When bulk InS (Pnnm) is measured, the band gap is 1.9 eV (single crystal, 300 K, optical measurements). With r2SCAN+D4, we obtain for a sheet of InS in C2/m (2 layers) a calculated band gap of 2.33 eV.